According to DFT (r2SCAN), majindeite (Mg2Mo3O8) (remark: doubtful: this method may have relaxed the cell to another structure than the given one) has an a of 5.759 angstrom and a c-axis length of 10.32 angstrom. Measurements on Mg2Mo3O8 (P63mc) find a = 5.763, c = 9.877 Å (293 K, diffraction). At the rev-vdW-DF2 level, HfPd6Zn5 [Cmmm, #65] shows an average DOS within approximately ±0.4 eV of the Fermi level of 0.334 states/eV per atom. At the hybrid DFT (HSE06) level, a neutral native strontium interstitial (Sr_i) in Sr3MoO6 [R-3, #148] (40-atom cell, from the pure elements) shows an E_f of 0.19 eV. At the DFT (LDA) level, Mg2Cd3S5 (11-20) [R-3m, #166] (7.5 Å film) shows a VBM depth below vacuum of 5.44 eV. At the DFT-PBEsol level, a neutral oxygen interstitial (O_i) in La3Zn2Sn2 [Immm, #71] (35-atom cell, from the pure elements) shows an E_f of -4.85 eV. According to DFT-PBEsol, Ti2PBi [P63/mmc] has a bulk modulus B0 of 114 GPa. According to DFT (r2SCAN), Mg2AgGaS4 [I-42m, #121] has an a of 5.730 angstrom, a c-axis length of 10.74 angstrom, a density ρ of 3.339 g/cm^3, an average nearest-neighbor distance of 2.358 angstrom and a minimum nearest-neighbour distance of 2.282 angstrom. According to rev-vdW-DF2, substitutional cobalt on the gold site (Co_Au) in A15 V3Au (1 in 8) has an average DOS within approximately ±0.4 eV of the Fermi level of 1.405 states/eV per atom. According to DFT (r2SCAN), VPt (110) [P4/mmm, #123] (13.2 Å film) has an average nearest-neighbor distance of 2.636 angstrom, a distance between the top and bottom atomic planes of the slab of 11.30 angstrom and a minimum nearest-neighbour distance of 2.562 angstrom. According to DD-RSH-CAM, barium nickelate [P6_3mc, #186] has a calculated width of the largest electronic gap close to EF of 4.331 eV and a calculated energy of the lowest unoccupied state relative to the highest occupied state of 4.331 eV. According to SCAN, lanthanum lutetium oxide (11-20) [P3m1, #156] (5.6 Å film) has an electron affinity of 1.23 eV. According to hybrid DFT (HSE06), LaHf2Ir2 [I4/mmm, #139] has a calculated bandgap of 0.00 eV. At the DFT-PBEsol level, a neutral Se-on-S antisite in Hf2SSe3 [P3m1] (24-atom cell) shows a calculated width of the largest electronic gap close to EF of 0.334 eV and a calculated energy of the lowest unoccupied state relative to the highest occupied state of 0.334 eV. As measured, undoped Hf2SSe3 (alloy, P-3m1) has a band gap of 1.35 eV (300 K, optical absorption edge). According to hybrid DFT (HSE06), substitutional platinum on the palladium site (Pt_Pd) (site 2 of 3) in Ba2Pd4SbBi3 [C222, #21] (1 in 12) has an average DOS within approximately ±0.4 eV of the Fermi level of 0.433 states/eV per atom. According to DFT-PBEsol, Hf2ZrNi4Ge2Si2 [Imm2, #44] has a formation enthalpy of -0.87 eV atom⁻¹. At the TASK level, substitutional gallium on the nickel site (Ga_Ni) (next to 3 Co, 3 Cu and 6 Ni) in CoNiCu2 [P3m1, #156] (12.5% Ga) shows an average DOS within approximately ±0.4 eV of the Fermi level of 0.618 states/eV per atom, a spin polarization ratio near the Fermi energy of -48.46 %, a total spin magnetic moment of the cell of 16.69 μB and a maximum local spin moment of 1.899 μB.